According to DFT-PBE, Cu$_3$Pd$_3$CoMn (P$\bar{4}$m2) (remark: doubtful) has a density of electronic states g(E) within roughly 0.2 eV on either side of the Fermi level of 0.667 states/eV per atom and a spin polarisation of the electronic states near the Fermi level of -53.00 %.
At the RPBE level, Ni3Ag2CuSn2 (Pm) (+1% biaxial strain in the (010) plane) shows a density of electronic states g(E) within roughly 0.2 eV on either side of the Fermi level of 0.494 states/eV per atom.
According to rev-vdW-DF2, CrSbS$_3$ (P3m1) has a density of electronic states g(E) within roughly 0.2 eV on either side of the Fermi level of 0.441 states/eV per atom, a spin polarisation of the electronic states near the Fermi level of 92.13 % and a maximum atom-resolved spin moment of 2.883 Bohr magnetons. In the lab, CrSbS3 (Pnma) shows an ordered moment of 2.37 μB (for Cr, neutron powder diffraction).
At the DFT-PBE level, a nanosheet of TaAsCl (+3.2% uniaxial strain along a shortest lattice vector) (remark: doubtful: the cells may differ in a second way, such as a distortion that only some of them made, so their differences needn't come from the stated change) shows a density of electronic states g(E) within roughly 0.2 eV on either side of the Fermi level of 0.429 states/eV per atom, a strain-induced change in total energy of -10.04 meV per atom and an in-plane uniaxial stress (+ tensile, − compressive) of -1.462 N/m.
At the r2SCAN+rVV10 level, PdHfTe$_4$ (P2/m) shows a density of electronic states g(E) within roughly 0.2 eV on either side of the Fermi level of 0.433 states/eV per atom.
At the DFT (LDA) level, a nanosheet of WTaSe$_4$ (+0.75% biaxial strain in its plane) shows a density of electronic states g(E) within roughly 0.2 eV on either side of the Fermi level of 0.546 states/eV per atom.
At the DFT-PBE level, a nanosheet of InAuS$_2$ (remark: doubtful) shows a density of electronic states g(E) within roughly 0.2 eV on either side of the Fermi level of 0.128 states/eV per atom.
At the DFT-PBEsol level, GaSbP$_6$ (R3m) (+2% biaxial strain in the (0001) plane) shows a density of electronic states g(E) within roughly 0.2 eV on either side of the Fermi level of 0.187 states/eV per atom, a strain-induced change in total energy of 6.133 meV per atom and an average in-plane stress (tensile positive) of 2.635 GPa.